First-principles data

| formula | space group | case | theory | remark | result | experiment |
|---|---|---|---|---|---|---|
| Be2Cd2Se3Te | Pm | - | r²SCAN | - | wavenumber of the lowest-lying optical phonon at the Brillouin zone centre (negative if imaginary) 22.76 cm-1 | - |
| SrCa₂Cd | P4mm, tetragonal | - | r²SCAN | - | heat of formation -0.2 eV/atom | - |
| ZnAl₂HfO₆ | R3, rhombohedral | - | DD-r²SCANH | - | calculated smallest direct gap 7.505 eV | - |
| ZrSn | Cmcm | - | HSE | - | electronic DOS in a window of about ±0.2 eV centered on the Fermi energy 0.379 states/eV per atom | - |
| wurtzite cadmium selenide | P6₃mc, hexagonal | +1% biaxial strain in the (10-10) plane | PBEsol+D3(BJ) | - | volume 28 Å3/atom | unstrained CdSe (P63mc): volume = 28.05 Å³/atom (diffraction) |
| FrCsAgGaF₆ | F4̄3m, cubic | - | GGA-PBEsol | - | bulk modulus B 50 GPa | - |
| Cu₂In₂B | Immm, orthorhombic | - | PET-MAD-S 1.6 (machine-learned potential) | - | heat of formation 0.4 eV/atom | - |
| Ca₂Pt₅AuAl₄ | Cmmm, orthorhombic | - | r²SCAN-L | - | volume 18 Å3/atom | - |
| Ca₂OsO₆ | P3̄, trigonal | - | MS0 | - | volume 12 Å3/atom | - |
| Ta2Nb2CN | P-3m1 | - | vdW-DF3-opt1 | - | electronic DOS in a window of about ±0.2 eV centered on the Fermi energy 0.381 states/eV per atom | - |
| BeGePAs | Cc, monoclinic | - | MS-PBEl | - | electron effective mass 0.34 m_0 | - |
| La₂Cu₂GeSn | P6̄m2, hexagonal | - | GGA-PBEsol | - | bulk modulus B 79 GPa | - |
| Cs₂K₃LiF₆ | C2, monoclinic | - | MS0 | doubtful | hole effective mass mh* harmonically averaged over directions 3.480 m_0 | - |
| In4Al2AsSb5 | P3m1 | +2% biaxial strain in the (0001) plane | AM05 | - | total energy per atom referenced to zero strain 7.408 meV per atom; mean in-plane stress (negative in compression) 1.811 GPa | - |
| Cu₂GaAlO₂Se₂ | C2, monoclinic | - | r²SCAN | - | wavenumber of the lowest-lying optical phonon at the Brillouin zone centre (negative if imaginary) -96.12 cm-1 | - |
| CdSeO4 | Pmn21 | on the lattice of MgSeO4 | CAM-B3LYP | - | calculated smallest direct gap 7.482 eV | - |
| Sc₂RuGa | P4/mmm, tetragonal | at 1.5 GPa | MS-B86bl | - | volume 18 Å3/atom | - |
| rocksalt zirconium nitride | Fm3̄m, cubic | +1.2% uniaxial strain along [001] | GGA-PBEsol | - | resistivity ρ at 300 K 12 micro-ohm cm | unstrained ZrN (NaCl type, Fm-3m): resistivity = 13.6 μΩ cm (298 K) |
| In₃P₂As | P3̄m1, trigonal | - | GFN1-xTB (tight binding) | without LO-TO splitting | ω_max(Γ) 288 cm-1 | - |
| ZnCrF₆ | R3̄, rhombohedral | - | HSE | - | wavenumber of the lowest-lying optical phonon at the Brillouin zone centre (negative if imaginary) 90.68 cm-1 | - |
| InGaN₂ | R3m, rhombohedral | +2% biaxial strain in the (0001) plane | PBEsol+D3(BJ) | - | calculated band gap Eg 0.2 eV | In0.5Ga0.5N (alloy, wurtzite, P63mc): band gap = 1.75 eV (film, 295 K, optical absorption) |
| NaBeSb | P6₃/mmc, hexagonal | - | GGA-PBEsol | - | static dielectric constant ε0 15 | - |
| NaAuPbTe₂ | P2/c, monoclinic | - | optB86b-vdW | - | electron effective mass 0.29 m_0 | - |
| MnCoNiMg | F-43m | - | GGA-PBEsol | - | heat of formation 0.1 eV/atom | - |
| Cd₇S₃SeTe₃ | R3m, rhombohedral | - | r²SCAN | - | calculated band gap Eg 0.3 eV | - |
| MgHfIr2 | Immm | - | AM05 | - | electronic DOS in a window of about ±0.4 eV centered on the Fermi energy 0.227 states/eV per atom | - |
| AlB4N5 | I-4m2 | +2% uniaxial strain along [110] | LAK | - | calculated band gap Eg 4.2 eV | - |
| La₄O₂Te₃S | Cm, monoclinic | - | r²SCAN+D3(BJ) | doubtful | average high-frequency dielectric constant 7.325; long-wavelength refractive index n∞ averaged over polarisation directions 2.706 | - |
| γ-indium monoselenide | R3m, rhombohedral | - | rev-vdW-DF2 | - | wavenumber of the lowest-lying optical phonon at the Brillouin zone centre (negative if imaginary) 37.90 cm-1 | - |
| SrCu₂O₃ | Cmmm, orthorhombic | at 10 GPa | GGA-PBEsol | - | relative volume change -9.117 % | - |
| CsNS₃ | R3m, rhombohedral | - | GGA-PBEsol | - | calculated band gap Eg 0.0 eV | - |
| Cu₅In | C2/m, monoclinic | - | mTASK | - | electronic DOS in a window of about ±0.2 eV centered on the Fermi energy 0.272 states/eV per atom | - |